Computed values

PET-OMat-S (machine-learned potential) run on Ni6AlBi [Pmm2] finished: volume = 12.6 A^3/atom
rSCAN run on LuIn3 [Pm-3m] finished: volume = 23.6 A^3/atom; vs measured: volume = 23.59 Å³/atom (diffraction)
GGA-PBEsol run on KScSn2O6 [Amm2] finished: volume = 13.3 A^3/atom
MACE-MPA-0 (machine-learned potential) run on GeSi3C3Sn [P3m1], uniaxial [1-100] strain of -0.5% (remark: doubtful: it relaxed to a cell whose proportions differ from the given one's by over 8%) finished: volume = 14.2 A^3/atom
PET-OMAD-S (machine-learned potential) run on GaAlNP [P3m1] finished: volume = 15.4 A^3/atom
MACE-MPA-0 (machine-learned potential) run on BaSc2SnO6 [R32] finished: volume = 14.0 A^3/atom
r²SCAN run on zinc-blende BP, biaxial ε∥ = -4.5%, (111) plane finished: volume = 10.7 A^3/atom; vs measured: unstrained BP (F-43m): volume = 11.77 Å³/atom (diffraction)
r²SCAN run on PdAu [Fd-3m] finished: volume = 16.2 A^3/atom